Computed values

[HSE06] Fe7Mn (Im-3m): net moment = 2.98 μB/atom
[HISS] Sr4CoCuAg2N2 (I4/mmm): net moment = 0.17 μB/atom
[PBEsol] CrNiF6 (R-3): net moment = 0.00 μB/atom
[TPSS] CoPt3 (Pm-3m), +2.4% shear strain between [110] and [001]: net moment = 0.72 μB/atom; vs measured: unstrained Co0.25Pt0.75 (Pm-3m): saturation moment per atom = 0.61 μB
[r2SCAN] copper(II) hexafluorotitanate (Fm-3m): net moment = 0.12 μB/atom
[PBEsol+SOC] VInO2 (R-3m): net moment = 0.43 μB/atom
[TM] LaMnGe (P4/nmm): net moment = 0.63 μB/atom
[optB88-vdW+SOC] MnMoN2 (P63/mmc) (remark: not the ground state): net moment = 1.23 μB/atom
[PBEsol] Cs2MoOBr5 (I4mm), +1.5% biaxial strain in the (001) plane: net moment = 0.11 μB/atom
[MS-B86bl] MnCu5 (Cmmm): net moment = 0.70 μB/atom
[r²SCAN+SOC] CaFe2Al3 (P4/mmm), +1.12% shear strain between [110] and [001]: net moment = 0.76 μB/atom
[PBEsol] ScCo2Sn (Fm-3m), -1.5% (001) biaxial strain: net moment = 0.26 μB/atom; vs measured: unstrained ScCo2Sn (Fm-3m): saturation moment per atom = 0.255 μB (at 4.2 or 5 K)
[LDA] InFeF6 (P-1): net moment = 0.00 μB/atom
[r2SCAN] NaRuPb2O6 (R3): net moment = 0.15 μB/atom
[PBEsol+SOC] Mn2CoIn (F-43m) (remark: not the ground state): net moment = 1.98 μB/atom; vs measured: saturation moment per atom = 0.475 μB (polycrystal, 5 K, SQUID)
[r²SCAN+rVV10] Cr3Co4Zn (R-3m): net moment = 1.02 μB/atom
[mTASK] ilmenite nickel titanate (remark: not the ground state): net moment = 0.40 μB/atom; vs measured: saturation moment per atom = 0.446 μB (in a saturating field, 1.5 K, pulsed-field magnetisation)
[WC] Heusler MnCo2Si (Fm-3m), +4.5% biaxial strain in the (110) plane, other dimensions held: net moment = 1.25 μB/atom; vs measured: unstrained MnCo2Si (L2_1 Heusler, Fm-3m): saturation moment per atom = 1.23 μB
[optB88-vdW] SnVS4 (R3m), fixed SnMoS4 cell: net moment = 0.15 μB/atom
[rSCAN] SrIr2O6 (P-31m): net moment = 0.23 μB/atom
[r2SCAN] Mn2FePb (P4/mmm): net moment = 2.64 μB/atom
[HSE06] AlB2-type chromium diboride, +1.5% [1-100]/[11-20] shear strain: net moment = 0.78 μB/atom
[rev-vdW-DF2] WRuCoNi (Pmmm): net moment = 0.17 μB/atom
[PBEsol] nickel tantalate (P4_2/mnm): net moment = 0.22 μB/atom
[optB88-vdW] CuRuCo4Ni4 (P2/m): net moment = 0.89 μB/atom
[HISS] PbRuTeO6 (P312), -1% (0001) biaxial strain: net moment = 0.22 μB/atom
[TASK] Cu2FeI4 (I-42m): net moment = 0.00 μB/atom
[LDA (VWN)] VNi2Si2 (I4/mmm): net moment = 0.13 μB/atom
[MVS] Fe9Sn2Si (Immm): net moment = 1.84 μB/atom
[PBEsol] CrAu2Pd (P4/mmm): net moment = 1.03 μB/atom
[HSE06] FeRh2In (P4/mmm), -4.5% [100] uniaxial strain: net moment = 1.28 μB/atom
[PBEsol] ScMnCo4 (F-43m), on the lattice of YMnCo4: net moment = 1.57 μB/atom